According to DFT-r2SCAN, CaZnSnN₂ (Pbca) has a computed band gap of 1.47 eV.

At the DFT-r2SCAN level, Ti₃Mn₃N (Fd-3m) shows a largest atomic moment of 2.67 μB, a magnetisation of 0.14 T and a size of the spin polarisation at Fermi level of 40 %.

According to DFT-r2SCAN, the (01-12) surface of Ni3Ge2 (R-3m) (no spin) has a surface energy of 1.35 J/m2.

According to DFT-r2SCAN, Be₂InSi₂N₅ (Pc) has a computed least direct gap of 1.88 eV.

According to DFT-HSE06, Li₃Mg₂Hf₂O₆N (C2/m) has a computed least direct gap of 3.93 eV and a computed band gap with spin-orbit coupling of 3.79 eV.

According to r²SCAN+U, Ba₂CuTaO₆ (Fm-3m) has a density of 7.78 g/cm³ and an energy above competing phases of 52 meV/atom.

At the DFT-r2SCAN level, Ba₂Ag₂WTe₅ (P1) shows a volume of 31.8 Å³/atom.

At the DFT-HSE06 level, Cu₃In₃Ga₂P₂S₆ (P-42c) shows a computed band gap of 1.63 eV.

At the r²SCAN+DMFT at 600 K with a fixed double counting, paramagnetic level, Co4GaGe3 (R3) shows a paramagnet's gap by DMFT of 0.0 eV, a largest instantaneous local moment along one axis by DMFT of 1.38 μB and a paramagnet's largest lasting local moment along one axis by DMFT of 0.26 μB.

According to DFT-r2SCAN, Ti₃Nb₂Mn₆Zn (P-1) has a shear modulus of 81 GPa and a Young's modulus of 191 GPa.

According to DFT-r2SCAN, BeAlO(PO₄) (Pnma) has a formation energy of -2.86 eV/atom.

According to DFT-r2SCAN, Ba3Sb2P4 (P21/c) has a volume of 31.2 Å³/atom.

According to r²SCAN+U, CsVF₅ (Pnma) has a net magnetic moment of 0.00 μB/atom.

According to DFT-r2SCAN, SrO (P6₃/mmc) has a formation energy of -2.88 eV/atom. In experiments on SrO (Fm-3m), the formation enthalpy is -592 kJ/mol (298 K, Kubaschewski thermochemical tables).

According to DFT-r2SCAN, ErCoGe (P4/nmm) has a bulk modulus of 94 GPa.

At the r²SCAN+U+rVV10 level, YFeAsO₆ (Pna2₁) shows a volume of 10.6 Å³/atom.

At the DFT-r2SCAN level, Sr₄TaP (P-3m1) (remark: the magnetic order is undecided) shows a magnetisation of 0.03 T and a size of the spin polarisation at Fermi level of 8 %.

According to r²SCAN+rVV10, BiRhRuO6 (P21/m) has a net magnetic moment of 0.00 μB/atom.

At the DFT-r2SCAN level, PtSiO₄ (R-3m) shows a formation energy of -1.43 eV/atom.

According to r²SCAN+rVV10, Sn₄As₂Se (R-3m) has a formation energy of -0.13 eV/atom.

At the DFT-r2SCAN level, Sn₂Ge (C2/m) shows a formation energy of 0.03 eV/atom.

At the r²SCAN+rVV10 level, Y₃O₃TeCl (P4/nmm) shows a bulk modulus of 89 GPa.

At the DFT-r2SCAN level, Pd7Pt6Cu19 (Fm-3m) shows a shear modulus of 47 GPa and a Young's modulus of 130 GPa.

At the DFT-r2SCAN level, Zr₂Ir₃Pt₃ (P4mm) shows a formation energy of -0.96 eV/atom.